DFT results

Mn2PdBi2 (#139) by r2SCAN+rVV10 → formation energy per atom -0.14 eV per atom
In3Te4I (C2) by r2SCAN+rVV10 → formation energy per atom -0.42 eV per atom
Fe6TeO12 (10-11) (#148) by r²SCAN → γ_surf 0.84 J/m²
CaIn3Ge4 (#164) by r²SCAN → atomic volume 26.0 Å³/atom
Y3MoN5 (Pnma) by r²SCAN → D_calc 5.24 g/cm3, energy above the convex hull of competing phases 1 meV per atom, E_coh per atom 6.15 eV per atom
NaFeO2 (sodium ferrite) (#146) by r²SCAN → maximum local moment m_max 3.56 μB, saturation magnetic polarisation Js 0.00 T, min(E_non-FM) − EFM -357 meV per magnetic atom; vs measured: NaFeO2 (R-3m): saturation moment per atom = 1.25 μB (in a saturating field, pulsed-field magnetization to 25 T); NaFeO2 (β, Pna21): ordered moment = 4.2 μB (for Fe, 290 K)
VO2 (vanadium dioxide) (#31) by r2SCAN+U → modulus of elasticity in shear 96 GPa, modulus of elasticity in tension 253 GPa
Co4Pd12S7 (I-43m) by r²SCAN → maximum local moment m_max 1.79 μB, saturation magnetic polarisation Js 0.00 T, abs(P(EF)) 0.00 %, min(E_non-FM) − EFM -32 meV per magnetic atom